Task: estimate the Boltzmann equation in r²SCAN result for orthorhombic SrTeO3 in Pbca, #61 (temperature: 300).
Answer: ratio of maximum to minimum directional lattice thermal conductivity at 300 K from the Boltzmann transport equation with the r2SCAN functional 1.15, mean relative phonon linewidth at 300 K (r2SCAN) 3.2 % and wave-like tunneling fraction of the lattice thermal conductivity at 300 K calculated with r2SCAN 24 %

Q: What does Boltzmann equation in r²SCAN give for tetragonal Cd2OTe in I-42d, #122 (remark: without scattering by electrons)?
A: The ratio of maximum to minimum directional lattice thermal conductivity at 300 K from the Boltzmann transport equation with the r2SCAN functional is 1.04, the 300 K lattice thermal conductivity (LTC) in the lowest-κ direction from r2SCAN Boltzmann transport calculations is 2.34 W/(m K) and the isotropic average of the lattice thermal conductivity at 300 K at the r2SCAN level is 2.4 W/(m K).

Task: estimate the Boltzmann equation in r²SCAN result for trigonal Ru2CaO6 in P-31m, #162 (remark: without scattering by spins).
Answer: ratio of maximum to minimum directional lattice thermal conductivity at 300 K from the Boltzmann transport equation with the r2SCAN functional 2.23, 300 K lattice thermal conductivity (LTC) in the lowest-κ direction from r2SCAN Boltzmann transport calculations 4.73 W/(m K) and average κL at 300 K (BTE, r2SCAN) 8.60 W/(m K)

Q: What does Boltzmann equation in r²SCAN give for orthorhombic NiZrGe in Pnma, #62 (remark: without scattering by electrons; metallic, and in good metals electrons carry most of the heat; the lattice part leaves out scattering by electrons, so may be too high)?
A: The ratio of maximum to minimum directional lattice thermal conductivity at 300 K from the Boltzmann transport equation with the r2SCAN functional is 1.23, the 300 K lattice thermal conductivity (LTC) in the lowest-κ direction from r2SCAN Boltzmann transport calculations is 7.09 W/(m K) and the isotropic average of the lattice thermal conductivity at 300 K at the r2SCAN level is 8.1 W/(m K).

Q: What does Boltzmann equation in r²SCAN give for cubic Gd2O3 (remark: without scattering by spins)?
A: The ratio of maximum to minimum directional lattice thermal conductivity at 300 K from the Boltzmann transport equation with the r2SCAN functional is 1.00, the smallest principal value of the lattice thermal conductivity tensor at 300 K calculated with the r²SCAN functional is 9.70 W/(m K) and the average κL at 300 K (BTE, r2SCAN) is 9.73 W/(m K).
When it is measured, the thermal conductivity is 0.1 W/(cm K), or 10 W/(m K).

Q: What does Boltzmann equation in r²SCAN give for monoclinic GdSiBO5 in P21/c, #14 (remark: without scattering by spins)?
A: The ratio of maximum to minimum directional lattice thermal conductivity at 300 K from the Boltzmann transport equation with the r2SCAN functional is 1.30, the 300 K lattice thermal conductivity (LTC) in the lowest-κ direction from r2SCAN Boltzmann transport calculations is 5.30 W/(m K) and the isotropic average of the lattice thermal conductivity at 300 K at the r2SCAN level is 6.1 W/(m K).

Q: What does Boltzmann equation in r²SCAN+rVV10 give for Ga4GeSb2Se in I-42m?
A: The ratio of maximum to minimum directional lattice thermal conductivity at 300 K from the Boltzmann transport equation with the r2SCAN functional is 1.09, the 300 K lattice thermal conductivity (LTC) in the lowest-κ direction from r2SCAN Boltzmann transport calculations is 9.32 W/(m K), the mode-averaged phonon linewidth normalized by frequency at 300 K in r2SCAN with van der Waals corrections is 0.9 % and the average κL at 300 K (BTE, r2SCAN) is 9.91 W/(m K).

Q: What does Boltzmann equation in r²SCAN+rVV10 give for monoclinic FePS3 in C2/m, #12 (remark: without scattering by spins)?
A: The ratio of maximum to minimum directional lattice thermal conductivity at 300 K from the Boltzmann transport equation with the r2SCAN functional is 2.24, the 300 K lattice thermal conductivity (LTC) in the lowest-κ direction from r2SCAN Boltzmann transport calculations is 1.32 W/(m K) and the average κ_lat (r2SCAN+vdW, 300 K) is 2.4 W/(m K).
In the lab, it shows a thermal conductivity of 0.85 W/(m K) (single crystal, along c, 300 K, time-resolved magneto-optical Kerr effect).

Q: What does Boltzmann equation in r²SCAN+rVV10 give for orthorhombic CoTmCsS3 in Cmcm, #63 (remark: without scattering by spins)?
A: The ratio of maximum to minimum directional lattice thermal conductivity at 300 K from the Boltzmann transport equation with the r2SCAN functional is 4.60, the 300 K lattice thermal conductivity (LTC) in the lowest-κ direction from r2SCAN Boltzmann transport calculations is 1.00 W/(m K) and the average κ_lat (r2SCAN+vdW, 300 K) is 2.7 W/(m K).

Task: estimate the Boltzmann equation in r²SCAN+rVV10 result for monoclinic TaFeTe3 in P21/m, #11 (remark: without scattering by spins).
Answer: ratio of maximum to minimum directional lattice thermal conductivity at 300 K from the Boltzmann transport equation with the r2SCAN functional 7.24, κ_lat along the lowest-conductivity axis (T = 300 K, r2SCAN+rVV10) 1.03 W/(m K) and average κL at 300 K (BTE, r2SCAN) 4.39 W/(m K)

Q: What does Boltzmann equation in r²SCAN+rVV10 give for monoclinic MoW7Te16 in Pm, #6 (remark: without scattering by electrons; metallic, and in good metals electrons carry most of the heat; the lattice part leaves out scattering by electrons, so may be too high)?
A: The ratio of maximum to minimum directional lattice thermal conductivity at 300 K from the Boltzmann transport equation with the r2SCAN functional is 16.56, the 300 K lattice thermal conductivity (LTC) in the lowest-κ direction from r2SCAN Boltzmann transport calculations is 0.86 W/(m K) and the average κL at 300 K (BTE, r2SCAN) is 8.82 W/(m K).

Q: What does Boltzmann equation in r²SCAN give for orthorhombic YGdH2O2 in Pmc21, #26 (remark: without scattering by spins)?
A: The ratio of maximum to minimum directional lattice thermal conductivity at 300 K from the Boltzmann transport equation with the r2SCAN functional is 1.27, the smallest principal value of the lattice thermal conductivity tensor at 300 K calculated with the r²SCAN functional is 13.3 W/(m K) and the average κL at 300 K (BTE, r2SCAN) is 15.39 W/(m K).

Task: estimate the Boltzmann equation in r²SCAN+rVV10 result for CaSn4Te5 in P4/nmm.
Answer: ratio of maximum to minimum directional lattice thermal conductivity at 300 K from the Boltzmann transport equation with the r2SCAN functional 2.28, 300 K lattice thermal conductivity (LTC) in the lowest-κ direction from r2SCAN Boltzmann transport calculations 0.91 W/(m K), mean phonon Γ/ω at 300 K (r2SCAN BTE) 4.96 % and average κL at 300 K (BTE, r2SCAN) 1.68 W/(m K)

Q: What does Boltzmann equation in r²SCAN give for ErWB4 in P6/mmm (remark: without scattering by electrons; metallic, and in good metals electrons carry most of the heat; the lattice part leaves out scattering by electrons, so may be too high)?
A: The ratio of maximum to minimum directional lattice thermal conductivity at 300 K from the Boltzmann transport equation with the r2SCAN functional is 2.13, the 300 K lattice thermal conductivity (LTC) in the lowest-κ direction from r2SCAN Boltzmann transport calculations is 23.93 W/(m K) and the isotropic average of the lattice thermal conductivity at 300 K at the r2SCAN level is 41.9 W/(m K).

Q: What does Boltzmann equation in r²SCAN give for orthorhombic MoSi2 in Cccm, #66 (remark: without scattering by electrons)?
A: The ratio of maximum to minimum directional lattice thermal conductivity at 300 K from the Boltzmann transport equation with the r2SCAN functional is 1.38, the 300 K lattice thermal conductivity (LTC) in the lowest-κ direction from r2SCAN Boltzmann transport calculations is 19.60 W/(m K) and the isotropic average of the lattice thermal conductivity at 300 K at the r2SCAN level is 23.5 W/(m K).
In the lab, MoSi2 (C11b, I4/mmm) shows a thermal conductivity of 58.9 W/(m K).

Q: What does Boltzmann equation in r²SCAN give for PdSi64 in P-43m?
A: The ratio of maximum to minimum directional lattice thermal conductivity at 300 K from the Boltzmann transport equation with the r2SCAN functional is 1.00, the 300 K lattice thermal conductivity (LTC) in the lowest-κ direction from r2SCAN Boltzmann transport calculations is 7.82 W/(m K), the mean phonon Γ/ω at 300 K (r2SCAN BTE) is 1.64 %, the average κL at 300 K (BTE, r2SCAN) is 7.82 W/(m K) and the average lattice thermal conductivity at 300 K for a grain size of 20 nm (r2SCAN) is 5.7 W/(m K).

Task: estimate the Boltzmann equation in r²SCAN result for orthorhombic CoBO3 in Ama2, #40 (remark: without scattering by spins).
Answer: ratio of maximum to minimum directional lattice thermal conductivity at 300 K from the Boltzmann transport equation with the r2SCAN functional 2.79, smallest principal value of the lattice thermal conductivity tensor at 300 K calculated with the r²SCAN functional 16.8 W/(m K) and average κL at 300 K (BTE, r2SCAN) 28.67 W/(m K)

Task: estimate the Boltzmann equation in r²SCAN result for rhombohedral Rh3CrO6 in R-3, #148 (remark: without scattering by spins).
Answer: ratio of maximum to minimum directional lattice thermal conductivity at 300 K from the Boltzmann transport equation with the r2SCAN functional 1.04, 300 K lattice thermal conductivity (LTC) in the lowest-κ direction from r2SCAN Boltzmann transport calculations 44.79 W/(m K) and isotropic average of the lattice thermal conductivity at 300 K at the r2SCAN level 46.1 W/(m K)

Q: What does Boltzmann equation in r²SCAN give for orthorhombic RuMgGdB6 in Pmma, #51 (remark: without scattering by electrons or spins; metallic, and in good metals electrons carry most of the heat; the lattice part leaves out scattering by electrons, so may be too high)?
A: The ratio of maximum to minimum directional lattice thermal conductivity at 300 K from the Boltzmann transport equation with the r2SCAN functional is 1.79, the 300 K lattice thermal conductivity (LTC) in the lowest-κ direction from r2SCAN Boltzmann transport calculations is 17.78 W/(m K) and the isotropic average of the lattice thermal conductivity at 300 K at the r2SCAN level is 25.0 W/(m K).

Task: estimate the Boltzmann equation in r²SCAN result for pyrite-type NiSe2 (remark: without scattering by spins).
Answer: ratio of maximum to minimum directional lattice thermal conductivity at 300 K from the Boltzmann transport equation with the r2SCAN functional 1.00, 300 K lattice thermal conductivity (LTC) in the lowest-κ direction from r2SCAN Boltzmann transport calculations 9.26 W/(m K) and isotropic average of the lattice thermal conductivity at 300 K at the r2SCAN level 9.3 W/(m K)

Q: What does Boltzmann equation in r²SCAN+rVV10 give for rhombohedral VMg3S4 in R-3m, #166 (remark: without scattering by spins)?
A: The ratio of maximum to minimum directional lattice thermal conductivity at 300 K from the Boltzmann transport equation with the r2SCAN functional is 1.20, the 300 K lattice thermal conductivity (LTC) in the lowest-κ direction from r2SCAN Boltzmann transport calculations is 9.08 W/(m K) and the average κ_lat (r2SCAN+vdW, 300 K) is 10.3 W/(m K).

Task: estimate the Boltzmann equation in r²SCAN result for tetragonal WCrO4 in P-421m, #113 (remark: without scattering by spins).
Answer: ratio of maximum to minimum directional lattice thermal conductivity at 300 K from the Boltzmann transport equation with the r2SCAN functional 1.38, 300 K lattice thermal conductivity (LTC) in the lowest-κ direction from r2SCAN Boltzmann transport calculations 13.61 W/(m K) and isotropic average of the lattice thermal conductivity at 300 K at the r2SCAN level 17.1 W/(m K)

Q: What does Boltzmann equation in r²SCAN give for rhombohedral Re2WZrN6 in R3, #146 (remark: without scattering by electrons; metallic, and in good metals electrons carry most of the heat; the lattice part leaves out scattering by electrons, so may be too high)?
A: The ratio of maximum to minimum directional lattice thermal conductivity at 300 K from the Boltzmann transport equation with the r2SCAN functional is 1.25, the 300 K lattice thermal conductivity (LTC) in the lowest-κ direction from r2SCAN Boltzmann transport calculations is 2.19 W/(m K) and the isotropic average of the lattice thermal conductivity at 300 K at the r2SCAN level is 2.4 W/(m K).

Q: What does Boltzmann equation in r²SCAN give for trigonal MnMgTeO6 in P312, #149 (remark: without scattering by spins)?
A: The ratio of maximum to minimum directional lattice thermal conductivity at 300 K from the Boltzmann transport equation with the r2SCAN functional is 2.46, the 300 K lattice thermal conductivity (LTC) in the lowest-κ direction from r2SCAN Boltzmann transport calculations is 6.65 W/(m K) and the isotropic average of the lattice thermal conductivity at 300 K at the r2SCAN level is 13.1 W/(m K).

Q: What does Boltzmann equation in r²SCAN+rVV10 give for monoclinic VS3 in P21/m, #11 (remark: without scattering by spins)?
A: The ratio of maximum to minimum directional lattice thermal conductivity at 300 K from the Boltzmann transport equation with the r2SCAN functional is 10.45, the 300 K lattice thermal conductivity (LTC) in the lowest-κ direction from r2SCAN Boltzmann transport calculations is 1.28 W/(m K), the average κL at 300 K (BTE, r2SCAN) is 8.05 W/(m K) and the orientationally averaged lattice contribution to the thermal conductivity for a crystallite size of 50 nm at 300 K (vdW-corrected r2SCAN) is 4.7 W/(m K).

Q: What does Boltzmann equation in r²SCAN give for Gd6WO12 in R-3 (remark: without scattering by spins)?
A: The ratio of maximum to minimum directional lattice thermal conductivity at 300 K from the Boltzmann transport equation with the r2SCAN functional is 1.31, the 300 K lattice thermal conductivity (LTC) in the lowest-κ direction from r2SCAN Boltzmann transport calculations is 3.64 W/(m K) and the isotropic average of the lattice thermal conductivity at 300 K at the r2SCAN level is 4 W/(m K).

Q: What does Boltzmann equation in r²SCAN give for NiPtO3 in P21/c (remark: without scattering by spins)?
A: The ratio of maximum to minimum directional lattice thermal conductivity at 300 K from the Boltzmann transport equation with the r2SCAN functional is 1.42, the 300 K lattice thermal conductivity (LTC) in the lowest-κ direction from r2SCAN Boltzmann transport calculations is 16.70 W/(m K) and the isotropic average of the lattice thermal conductivity at 300 K at the r2SCAN level is 20.0 W/(m K).

Task: estimate the Boltzmann equation in r²SCAN result for spinel Co3Se4 (remark: without scattering by spins).
Answer: ratio of maximum to minimum directional lattice thermal conductivity at 300 K from the Boltzmann transport equation with the r2SCAN functional 1.00, 300 K lattice thermal conductivity (LTC) in the lowest-κ direction from r2SCAN Boltzmann transport calculations 16.87 W/(m K) and isotropic average of the lattice thermal conductivity at 300 K at the r2SCAN level 16.87 W/(m K)

Q: What does Boltzmann equation in r²SCAN+rVV10 give for tetragonal Ga8Sr4Ge15 in I-42m, #121?
A: The ratio of maximum to minimum directional lattice thermal conductivity at 300 K from the Boltzmann transport equation with the r2SCAN functional is 1.10, the 300 K lattice thermal conductivity (LTC) in the lowest-κ direction from r2SCAN Boltzmann transport calculations is 1.10 W/(m K), the mode-averaged phonon linewidth normalized by frequency at 300 K in r2SCAN with van der Waals corrections is 1.9 % and the average κL at 300 K (BTE, r2SCAN) is 1.14 W/(m K).
Measurements on Ga8Sr4Ge15 (type-I clathrate, Pm-3n) find a thermal conductivity of 1 W/(m K) (298 K).

Task: estimate the Boltzmann equation in r²SCAN+rVV10 result for BaMgHgSb2 in P3m1 (remark: without scattering by electrons).
Answer: ratio of maximum to minimum directional lattice thermal conductivity at 300 K from the Boltzmann transport equation with the r2SCAN functional 1.67, 300 K lattice thermal conductivity (LTC) in the lowest-κ direction from r2SCAN Boltzmann transport calculations 1.02 W/(m K) and average κL at 300 K (BTE, r2SCAN) 1.48 W/(m K)

Task: estimate the Boltzmann equation in r²SCAN+rVV10 result for tetragonal GdOBr in P4/nmm, #129 (remark: without scattering by spins).
Answer: ratio of maximum to minimum directional lattice thermal conductivity at 300 K from the Boltzmann transport equation with the r2SCAN functional 8.07, 300 K lattice thermal conductivity (LTC) in the lowest-κ direction from r2SCAN Boltzmann transport calculations 1.19 W/(m K) and average κ_lat (r2SCAN+vdW, 300 K) 6.8 W/(m K)

Q: What does Boltzmann equation in r²SCAN give for ZnCo3S4 in P3m1 (remark: without scattering by spins)?
A: The ratio of maximum to minimum directional lattice thermal conductivity at 300 K from the Boltzmann transport equation with the r2SCAN functional is 1.17, the 300 K lattice thermal conductivity (LTC) in the lowest-κ direction from r2SCAN Boltzmann transport calculations is 33.20 W/(m K) and the isotropic average of the lattice thermal conductivity at 300 K at the r2SCAN level is 36.9 W/(m K).